{"compound": "ordered Sr0.5Ca0.5Au2Sn2", "space_group": "P4mm", "method": "PET-OMat-S (machine-learned potential)", "lowest zone-center optical phonon frequency (negative if imaginary) [1/cm]": -26.46}
{"compound": "HfAlScMgO6", "space_group": "R3", "method": "PBEsol", "remark": "without LO-TO splitting", "ω_max(Γ) [1/cm]": 682}
{"compound": "Ni3La2", "space_group": "Cmce", "system": "-1% [001] uniaxial strain", "method": "MACE-MPA-0 (machine-learned potential)", "volume per atom [Å3/atom]": 19.4, "lab value": "unstrained Ni3La2 (Cmce): volume = 19.68 Å³/atom (diffraction)"}
{"compound": "ZnSe (zinc selenide)", "space_group": "P42/mnm", "system": "under biaxial strain of +1.5% in the (100) plane", "method": "HSE06", "average electron effective mass [m_e]": 0.14, "lab value": "unstrained ZnSe (cubic, F-43m): electron mass = 0.16 m_e"}